First-principles data

Within SCAN+rVV10, tetragonal RbNa2VO4 (space group I-42m) (lattice parameters set to KNa2VO4 values) is found to have a theoretical bandgap of 4.27 eV.

monoclinic ZnTaVO6 (space group Cm) was studied in DFT-LDA, where its theoretical bandgap equals 2.40 eV.

trigonal SiBi4Te7 (space group P-3m1) (+0.75% equibiaxial strain in (0001)) was studied in LC-ωPBE, where its theoretical bandgap equals 4.61 eV.

Within TPSSh, orthorhombic CsY2Br7 (space group Cmmm) is found to have a theoretical bandgap of 3.81 eV.

Within DD-RSH-CAM, orthorhombic carbon diselenide (space group Pnma) is found to have a theoretical bandgap of 4.44 eV.

Within HISS, monoclinic Co6PtNi (space group C2/m) is found to have a theoretical bandgap of 0.00 eV.

monoclinic phosphoric acid (space group Cm) was studied in DD-RSH-CAM, where its theoretical bandgap equals 11.08 eV.

L12 ZrIr3 (under 2 GPa) was studied in HSE06 hybrid DFT, where its theoretical bandgap equals 0.00 eV.

Within HISS, cubic platinum pernitride (space group Pa-3) (+1.6% equibiaxial strain in (001)) is found to have a theoretical bandgap of 3.01 eV.

Within HSEsol, hexagonal Ti4InN2S (space group P-6m2) (biaxially strained by +2.4% in the (11-20) plane, cell otherwise fixed) is found to have a theoretical bandgap of 0.00 eV.

tetragonal LiSr4TaNb2O12 (space group I4/mmm) was studied in MN15, where its theoretical bandgap equals 5.92 eV.

Within evGW@r2SCAN, monoclinic Mg2Cd2Zn3S7 (space group Cm) is found to have a theoretical bandgap of 3.81 eV.

Within HSE06 hybrid DFT, rhombohedral ordered In0.4Ga0.6P0.8Sb0.2 (space group R3m) is found to have a theoretical bandgap of 0.34 eV.

Within r2SCAN+SOC, monoclinic ordered AlZrSe1.5S1.5 (space group Pm) (lattice parameters set to Sc2Zr2Se3S3 values) is found to have a theoretical bandgap of 0.00 eV.

LiCd2InSe4 (space group I-42m) (-3% biaxial strain in the (001) plane) was studied in r2SCAN meta-GGA, where its theoretical bandgap equals 1.56 eV.

monoclinic ordered HfGe0.5Si0.5O4 (space group P2/m) (lattice parameters set to Hf2SnSiO8 values) was studied in DFT-LDA, where its theoretical bandgap equals 1.33 eV.

Within GW (G0W0 from r2SCAN), cubic potassium hexafluoroaluminate is found to have a theoretical bandgap of 10.57 eV.

Within LAK, rhombohedral Ba2BiTaO6 (space group R-3) is found to have a theoretical bandgap of 3.17 eV. Experimentally, Ba2BiTaO6 (R-3) has a band gap of 3.2 eV (film, 40 nm, optical absorption).

1T-zirconium ditelluride (space group P-3m1) (+0.8% uniaxial strain parallel to [1-100]) was studied in HSE06+D3(BJ), where its theoretical bandgap equals 0.00 eV.

BaAl2O4 (space group P6322) (+2.4% uniaxial strain along [0001], other dimensions held) was studied in B3PW91, where its theoretical bandgap equals 5.95 eV. In experiments on BaAl2O4 (P63), the optical gap is 6.5 eV (roughly, at 10 K, by ultraviolet excitation spectroscopy, on a powder).

hexagonal CsHgNO3Cl2 (space group P63/mmc) was studied in HSE06 hybrid DFT, where its theoretical bandgap equals 4.88 eV. When CsHgNO3Cl2 (P63/mmc) is measured, the band gap is 3.1 eV.

rhombohedral In2AlBN4 (space group R3m) was studied in r2SCAN meta-GGA, where its theoretical bandgap equals 0.89 eV.

Within HSE06 hybrid DFT, primitive-mixed CuAu silver zinc tin sulfide (P-42m site ordering, fraction of unlike pairs = 67%) is found to have a theoretical bandgap of 1.37 eV.

Within r2SCAN meta-GGA, orthorhombic IrNi2Cu2 (space group Imm2) is found to have a theoretical bandgap of 0.00 eV.

rhombohedral Hf3Ti2C2N3 (space group R3m) was studied in HSE06 hybrid DFT, where its theoretical bandgap equals 0.00 eV.

Ge2HfCl7F (space group Cm) was studied in r2SCAN meta-GGA, where its theoretical bandgap equals 3.28 eV.

Within HSE06+D3, rhombohedral CS14 (space group R-3m) (biaxially strained by +3% in the (0001) plane, cell otherwise fixed) is found to have a theoretical bandgap of 3.66 eV.

Within r2SCAN meta-GGA, rhombohedral Ag3GeF7 (space group R3m) (+3% uniaxial strain parallel to [11-20]) is found to have a theoretical bandgap of 1.12 eV.

Within HSE06 hybrid DFT, monoclinic Rb2CaZn2S4 (space group C2/m) is found to have a theoretical bandgap of 3.63 eV.

Within HSE12s, orthorhombic Nb11Mo (space group Immm) (lattice parameters set to V11Mo values) (remark: doubtful: it relaxed to a cell whose proportions differ from the given one's by over 8%) is found to have a theoretical bandgap of 0.00 eV.

rhombohedral RuCo3Ag (space group R3m) (under 8 GPa) was studied in r2SCAN meta-GGA, where its theoretical bandgap equals 0.00 eV.

triclinic C18H12N4 (space group P-1) (under 1 GPa) was studied in HSE06+D3(BJ), where its theoretical bandgap equals 2.07 eV.